Computed values

At the r2SCAN+rVV10 level, monoclinic RbB2F7 (Pc, no. 7) shows a formation energy from the elements of -3.17 eV atom⁻¹.
At the vdW-DF-cx level, trigonal SnSiP (P-3m1, no. 164) shows a formation energy from the elements of -0.06 eV atom⁻¹.
According to GGA-PBEsol, tetragonal thorium nitride fluoride (P4/nmm, no. 129) (temperature: 300) has a relative contribution of four-phonon processes to the scattering of heat-carrying modes at 300 K, from the Boltzmann transport equation with the PBEsol functional of 7 % and a mean free path at which the normalised cumulative κph reaches 0.5 at 300 K in PBEsol BTE calculations of 7.6 nm.
According to DD-r2SCANH with spin-orbit coupling, cubic lithium thallium yttrium fluoride LiTl2YF6 (Fm-3m, no. 225) has an offset of the lowest direct gap above the band gap computed with DD-r²SCANH of 0.00 eV.
According to r2SCAN+rVV10, K2Se3 (Cmc21) has an electron large-polaron effective mass of 0.700 m₀, a Fröhlich polaron coupling constant αe of conduction-band electrons of 1.45, a binding energy of the large electron polaron of 28.4 meV, a Fröhlich polaron coupling constant αh of valence-band holes of 2.27, a large hole polaron binding energy of 45.0 meV and an average LO phonon energy of 19 meV.
According to r²SCAN, rhombohedral lutetium ruthenium sulfide Lu2RuS (R-3m, no. 166) has a mass per unit volume of 10.00 g/cc, an energy above the convex hull of competing phases of 172 meV per atom, a cohesive energy (E_coh) of 5.58 eV atom⁻¹ and an electronic density of states at the Fermi level N(EF) of 0.64 per eV per atom.
According to r2SCAN+rVV10, Na5SnSb4 (P4/m) has a mass per unit volume of 4.72 g/cc, an energy above the convex hull of competing phases of 54 meV per atom, a cohesive energy (E_coh) of 2.41 eV atom⁻¹ and an electronic density of states at the Fermi level N(EF) of 0.30 per eV per atom.
According to r²SCAN, tetragonal Sr-Hg-Tl compound SrHgTl2 (P4/mmm, no. 123) has a mass per unit volume of 9.85 g/cc, an energy above the convex hull of competing phases of 50 meV per atom, a cohesive energy (E_coh) of 1.94 eV atom⁻¹ and an electronic density of states at the Fermi level N(EF) of 0.56 per eV per atom.
According to r²SCAN, tetragonal strontium lanthanum nitride SrLaN3 (P4/mmm, no. 123) has an average volume per atom of 17.1 A^3/atom.
At the r²SCAN level, trigonal Ba2Pd4Sb2S (P-3m1, no. 164) shows a mean absorption cross section per unit volume of a small sphere in water at wavelengths from 700 to 1350 nm of 8.0 μm² per μm³ and a mean absorption cross section per unit volume of a small sphere in water at wavelengths from 400 to 700 nm of 27.5 μm² per μm³.
According to r²SCAN, cubic BYNO (Fm-3m, no. 225) has an electron density-of-states effective mass of 5.35 m₀, a smallest principal value of the conduction-band effective mass tensor of 0.78 m₀, an effective electron mass mn* in the direction of largest mass of 0.78 m₀, a splitting between the lowest and next conduction bands at the conduction band minimum of 0.00 eV, a density of states effective mass of holes mdh of 7.18 m₀ and a minimum eigenvalue of the hole effective-mass tensor of 2.19 m₀.
At the HSE06 level, trigonal CaPbTeO6 (P312, no. 149) shows a formation energy from the elements of -1.47 eV atom⁻¹.
At the r2SCAN+rVV10 level, orthorhombic ZnInAsTe (Pmn21, no. 31) shows a mass per unit volume of 5.65 g/cc, an energy above the convex hull of competing phases of 8 meV per atom and a cohesive energy (E_coh) of 2.91 eV atom⁻¹.
According to GGA-PBEsol, SrCaZr2O6 (P42mc) has a high-frequency dielectric constant of 4.66, a minimum optical phonon frequency at q = 0 of 48 cm^-1, a highest zone-centre vibrational frequency including the LO shift of 770 cm^-1 and an average frequency of the IR-active modes of 114 cm^-1.
According to r2SCAN+rVV10, half-Heusler HfIrAs (F-43m, no. 216) has a mass per unit volume of 13.17 g/cc, an energy above the convex hull of competing phases of -22 meV per atom and a cohesive energy (E_coh) of 6.77 eV atom⁻¹.
At the isotropic Eliashberg theory in PBEsol level, PbSnTa2S4 (P-3m1) shows a superconducting critical temperature Tc from the isotropic Eliashberg equations of 0.0 K.
According to r2SCAN+rVV10, trigonal cesium platinum telluride Cs2PtTe (P-3m1, no. 164) has an average volume per atom of 41.1 A^3/atom.
According to an independent-particle absorption spectrum (r2SCAN, shifted to HSE06's gap), SnBrF (P4/nmm) has a birefringence (λ = 589 nm) of 0.351, a n(589 nm) of 2.42 and a calculated blueshift of the optical absorption onset from the electronic band gap of 1.21 eV.
According to r2SCAN+U, rhombohedral bismuth chromium fluoride BiCrF6 (R-3, no. 148) has a mass per unit volume of 6.90 g/cc and an energy above the convex hull of competing phases of 106 meV per atom.
At the an independent-particle absorption spectrum (r2SCAN+rVV10, shifted to HSE06's gap) level, orthorhombic rubidium copper tantalum selenide Rb2CuTaSe4 (Fddd, no. 70) shows a birefringence (λ = 589 nm) of 0.233, a n(589 nm) of 2.40 and a calculated blueshift of the optical absorption onset from the electronic band gap of 0.22 eV.
At the GGA-PBEsol level, orthorhombic thallium lead selenide TlPbSe2 (Cmmm, no. 65) shows an Allen–Dynes logarithmic average frequency of 6.9 meV, a London penetration depth λL in the clean limit of 90 nm, an intrinsic coherence length ξ0 of 41 nm and a Fermi-surface variation of the superconducting energy gap Δ of 72 %.
According to r2SCAN+rVV10 with independent particles and HSE06's gap, monoclinic K3BAs2 (C2/c, no. 15) has an ion-clamped dielectric constant within the independent-particle approximation (IPA) of 4.96, a variation of the optical absorption onset with polarisation of 0.37 eV, a photovoltaic efficiency limit for an absorber thickness of 500 nm of 8.4 % and a linear absorption coefficient at a wavelength of 589 nm of 0.00 per μm.
According to r2SCAN+rVV10, InBi4F (P-3m1) has a formation energy from the elements of -0.56 eV atom⁻¹.
According to HSE06, orthorhombic tungsten dichloride dioxide (Imm2, no. 44) has a calculated direct band gap of 2.89 eV. As measured, WO2Cl2 (Cc) has a band gap of 2.8 eV (UV-vis diffuse reflectance).